Computed values

compound  symmetry  case  experimental value  functional  remark  result
Ag2TlBiCl6  R3  +2% biaxial strain in the (0001) plane  -  DFT (r2SCAN)  -  frequency of the lowest Γ-point optical mode (negative values denote imaginary frequencies) 33.33 cm^-1; direction-averaged optical dielectric constant 3.931; mean long-wavelength refractive index 1.983; optical anisotropy Δn (n<sub>e</sub> − n<sub>o</sub>) -0.065
YCuOSe  P4/nmm  at 5 GPa  -  DFT (PBEsol)  -  frequency of the lowest Γ-point optical mode (negative values denote imaginary frequencies) 77.61 cm^-1; direction-averaged optical dielectric constant 8.187; mean long-wavelength refractive index 2.861; optical anisotropy Δn (n<sub>e</sub> − n<sub>o</sub>) -0.225
Se<sub>2</sub>Te<sub>3</sub>Zn<sub>5</sub>  I-4m2  -  -  PET-OMAD-S (machine-learned potential)  -  frequency of the lowest Γ-point optical mode (negative values denote imaginary frequencies) 43.71 cm^-1
CdPb<sub>2</sub>S<sub>3</sub>  Immm  +4.5% biaxial strain in (001), no Poisson relaxation  -  DFT (PBEsol)  -  frequency of the lowest Γ-point optical mode (negative values denote imaginary frequencies) -88.43 cm^-1
Sn4SSe2Te  Cmmm  on the lattice of Pb4SSe2Te  -  DFT (r2SCAN)  -  frequency of the lowest Γ-point optical mode (negative values denote imaginary frequencies) -96.52 cm^-1
GePt<sub>4</sub>Si<sub>3</sub>  Pm  uniaxially strained by -1% along [001]  -  DFT (r2SCAN)  -  frequency of the lowest Γ-point optical mode (negative values denote imaginary frequencies) -26.83 cm^-1
GaSb  Pa-3  -  GaSb (F-43m): thermal conductivity = 40 W/(m K) (300 K)  DFT (PBEsol)  metallic, and in good metals electrons carry most of the heat; the lattice part leaves out scattering by electrons, so may be too high  frequency of the lowest Γ-point optical mode (negative values denote imaginary frequencies) 46.36 cm^-1; lattice thermal conductivity (κ<sub>xx</sub> + κ<sub>yy</sub> + κ<sub>zz</sub>)/3 at 300 K 5.329 W m⁻¹ K⁻¹; isotopically pure lattice thermal conductivity κ<sub>pure</sub> at 300 K, averaged over x, y and z 5.362 W m⁻¹ K⁻¹
SrAuBi  P63/mmc  -  -  optB88-vdW  -  frequency of the lowest Γ-point optical mode (negative values denote imaginary frequencies) -36.31 cm^-1
MoNbVP3  R3  -  -  SevenNet-0 (machine-learned potential)  -  frequency of the lowest Γ-point optical mode (negative values denote imaginary frequencies) 109.1 cm^-1
Ge<sub>4</sub>HfMo  C2/m  -  -  PET-OMat-S (machine-learned potential)  -  frequency of the lowest Γ-point optical mode (negative values denote imaginary frequencies) 116.6 cm^-1
Br<sub>6</sub>PdSe<sub>2</sub>  P-1  at p = 2 GPa  -  rVV10  -  frequency of the lowest Γ-point optical mode (negative values denote imaginary frequencies) 44.72 cm^-1
CaZrSi2O7  C2  -  refractive index = 1.736 (gittinsite, at 589 nm)  r2SCAN+D3(BJ)  -  frequency of the lowest Γ-point optical mode (negative values denote imaginary frequencies) 86.63 cm^-1; direction-averaged optical dielectric constant 3.174; mean long-wavelength refractive index 1.782
Rh2CuAl3  P3m1  -  -  DFT (PBEsol)  -  frequency of the lowest Γ-point optical mode (negative values denote imaginary frequencies) 71.67 cm^-1; basal-plane resistivity due to electron-phonon scattering at 300 K 16.79 μΩ·cm; ρ<sub>ph</sub>(300 K) along c 60.19 μΩ·cm; λ<sub>e</sub>-ph 0.364; electron mean free path at 300 K 5.995 nm
Na2LiIrBr6  P-3m1  -  -  PET-OMat-S (machine-learned potential)  -  frequency of the lowest Γ-point optical mode (negative values denote imaginary frequencies) -46.70 cm^-1
Bi<sub>2</sub>NiPd<sub>8</sub>Pt  C2/m  at p = 1.5 GPa  -  PET-MAD-S 1.6 (machine-learned potential)  -  frequency of the lowest Γ-point optical mode (negative values denote imaginary frequencies) 65.14 cm^-1
O<sub>4</sub>Ra<sub>3</sub>Se<sub>2</sub>Sr<sub>3</sub>  P-1  lattice parameters set to Ra<sub>3</sub>Sr<sub>3</sub>S<sub>2</sub>O<sub>4</sub> values  -  DFT (PBEsol)  -  frequency of the lowest Γ-point optical mode (negative values denote imaginary frequencies) -44.63 cm^-1; direction-averaged optical dielectric constant 4.961; mean long-wavelength refractive index 2.227
AsGa<sub>2</sub>O<sub>8</sub>Ta  Cmmm  -3.6% (010) biaxial strain  -  DFT (PBEsol)  -  frequency of the lowest Γ-point optical mode (negative values denote imaginary frequencies) -118.2 cm^-1; direction-averaged optical dielectric constant 4.737; mean long-wavelength refractive index 2.176
Ga<sub>2</sub>LaMgPd  F222  -  -  hybrid DFT (HSE06)  -  frequency of the lowest Γ-point optical mode (negative values denote imaginary frequencies) 83.63 cm^-1
MnO<sub>3</sub>Si  R-3  lattice parameters set to MnGeO<sub>3</sub> values  -  DFT (r2SCAN)  -  frequency of the lowest Γ-point optical mode (negative values denote imaginary frequencies) 140.3 cm^-1
MgPSbSi  I2<sub>1</sub>2<sub>1</sub>2<sub>1</sub>  lattice parameters set to MgSiPAs values  -  hybrid DFT (HSE06)  -  frequency of the lowest Γ-point optical mode (negative values denote imaginary frequencies) 49.25 cm^-1
Te<sub>4</sub>TiZr  P2/m  +5.4% shear deformation between [010] and [100]  -  DFT (LDA)  -  frequency of the lowest Γ-point optical mode (negative values denote imaginary frequencies) 81.57 cm^-1
HfSiC2  R3m  -  -  SevenNet-0 (machine-learned potential)  -  frequency of the lowest Γ-point optical mode (negative values denote imaginary frequencies) 139.1 cm^-1
F<sub>6</sub>InZn  R-3  +5.4% shear deformation between [0001] and [1-100]  -  hybrid DFT (HSE06)  -  frequency of the lowest Γ-point optical mode (negative values denote imaginary frequencies) 30.71 cm^-1
InAlO3  R3m  -  -  SevenNet-0+D3(BJ) (machine-learned potential)  -  frequency of the lowest Γ-point optical mode (negative values denote imaginary frequencies) 170.8 cm^-1